| compound | symmetry | case | theory | result | measured |
|---|---|---|---|---|---|
| tungsten monophosphide (WP) | P-6m2, no. 187 | at 2.5 GPa | DFT-PBEsol | cell length a 3.200 Å; length of lattice vector c 3.189 Å; mass density 12.61 g/cc; average nearest-neighbor distance 2.440 Å | WP (MnP-type, Pnma) at ambient pressure: density 12.3 g/cm³ |
| monoclinic lithium metavanadate | C2/c, no. 15 | -1.5% strain applied along the [001] axis | DFT-PBEsol | cell length a 10.26 Å; b-axis lattice constant 8.372 Å; length of lattice vector c 5.738 Å; mass density 3.066 g/cc; average nearest-neighbor distance 1.739 Å; shortest center-to-vertex distance in the Li coordination polyhedron 1.976 Å | LiVO3 (C2/c): a = 10.155, b = 8.421, c = 5.881 Å (powder XRD, on the paper's own axes); unstrained LiVO3 (monoclinic, C2/c): density 3.0005 g/cm³ |
| LiPt2Zr | Fm-3m, no. 225 | - | DFT-PBEsol | cell length a 6.343 Å; mass density 12.71 g/cc; average nearest-neighbor distance 2.747 Å; shortest center-to-vertex distance in the Zr coordination polyhedron 2.747 Å; largest Zr–ligand distance in the first coordination shell 2.747 Å | - |
| AlCu | P-6m2 | -1% uniaxial strain along [1-100] | DFT-PBE | cell length a 2.779 Å; length of lattice vector c 4.071 Å; mass density 5.481 g/cc; average nearest-neighbor distance 2.592 Å; shortest center-to-vertex distance in the Al coordination polyhedron 2.592 Å; largest Al–ligand distance in the first coordination shell 2.809 Å | unstrained AlCu (η, C2/m): density 5.31 g/cm³ |
| Hf2SnGeO8 | Immm | +2.4% uniaxial strain along [100] | DFT-PBEsol | cell length a 6.392 Å; b-axis lattice constant 6.585 Å; length of lattice vector c 6.666 Å; mass density 8.005 g/cc; average nearest-neighbor distance 1.978 Å; shortest center-to-vertex distance in the Hf coordination polyhedron 2.055 Å | - |
| layered Li2MnO3 | C2/m | +1.6% uniaxial strain along [010] | DFT (LDA) | cell length a 4.816 Å; b-axis lattice constant 8.489 Å; length of lattice vector c 4.889 Å; mass density 4.114 g/cc; average nearest-neighbor distance 1.918 Å; shortest center-to-vertex distance in the O coordination polyhedron 1.875 Å | Li2MnO3 (C2/m): a = 4.937, b = 8.532, c = 5.03 Å (diffraction, on the paper's own axes); unstrained Li2MnO3 (monoclinic, C2/m): density 3.9 g/cm³ |
| WMoO6 | I4/mmm | at 5 GPa | DFT-PBEsol | cell length a 5.334 Å; length of lattice vector c 15.10 Å; mass density 5.809 g/cc; average nearest-neighbor distance 1.871 Å; shortest center-to-vertex distance in the O coordination polyhedron 1.861 Å; largest O–ligand distance in the first coordination shell 1.918 Å | - |
| Na3HF2 | C2/m | -1.6% uniaxial strain along [100] | DFT-PBE | cell length a 10.43 Å; b-axis lattice constant 4.743 Å; length of lattice vector c 6.711 Å; mass density 2.275 g/cc; average nearest-neighbor distance 2.333 Å; shortest center-to-vertex distance in the F coordination polyhedron 2.321 Å | - |
| Ge2SiSn | P3m1, no. 156 | - | DFT-PBEsol | cell length a 4.101 Å; length of lattice vector c 13.62 Å; mass density 4.890 g/cc; average nearest-neighbor distance 2.482 Å | - |
| B2CdSbSc6 | P4/mmm, no. 123 | +3.6% strain applied along the [001] axis | DFT-PBEsol | cell length a 4.577 Å; length of lattice vector c 9.620 Å; mass density 4.330 g/cc; average nearest-neighbor distance 2.502 Å; shortest center-to-vertex distance in the Cd coordination polyhedron 3.237 Å; largest Cd–ligand distance in the first coordination shell 3.314 Å | - |
| AgFeInPd | F-43m, no. 216 | - | DFT-PBEsol | cell length a 6.335 Å; mass density 10.06 g/cc; average nearest-neighbor distance 2.743 Å; shortest center-to-vertex distance in the Ag coordination polyhedron 2.743 Å; largest Ag–ligand distance in the first coordination shell 2.743 Å | - |
| CrF6Li2 | P4_2/mnm, no. 136 | +1% strain applied along the [001] axis | DFT-PBEsol | cell length a 4.562 Å; length of lattice vector c 8.914 Å; mass density 3.220 g/cc; average nearest-neighbor distance 1.863 Å; shortest center-to-vertex distance in the Cr coordination polyhedron 1.816 Å; largest Cr–ligand distance in the first coordination shell 1.839 Å | - |
| O8VZr3 | Pm-3m, no. 221 | - | DFT-PBEsol | cell length a 4.985 Å; mass density 6.065 g/cc; average nearest-neighbor distance 2.126 Å; shortest center-to-vertex distance in the V coordination polyhedron 2.110 Å; largest V–ligand distance in the first coordination shell 2.110 Å | - |
| HfO6Sr2Ti | Amm2, no. 38 | - | DFT (LDA) | cell length a 7.858 Å; b-axis lattice constant 5.644 Å; length of lattice vector c 5.681 Å; mass density 6.559 g/cc; average nearest-neighbor distance 2.059 Å | - |
| wurtzite AlN | P63mc | at 3 GPa | DFT-PBE | cell length a 3.116 Å; length of lattice vector c 4.990 Å; mass density 3.245 g/cc; average nearest-neighbor distance 1.893 Å; ⟨d⟩ from the Al site to its 4 NNs 1.896 Å | AlN (point group 6mm, P63mc) at ambient pressure: density 3.26 g/cm³; AlN (wurtzite, P63mc) at ambient pressure: a = 3.112 Å |
| CoGeMnSi | P2_1, no. 4 | (001) in-plane biaxial strain of +1% | DFT-PBEsol | cell length a 4.583 Å; b-axis lattice constant 4.555 Å; length of lattice vector c 4.513 Å; mass density 7.566 g/cc; average nearest-neighbor distance 2.331 Å; shortest center-to-vertex distance in the Mn coordination polyhedron 2.323 Å | - |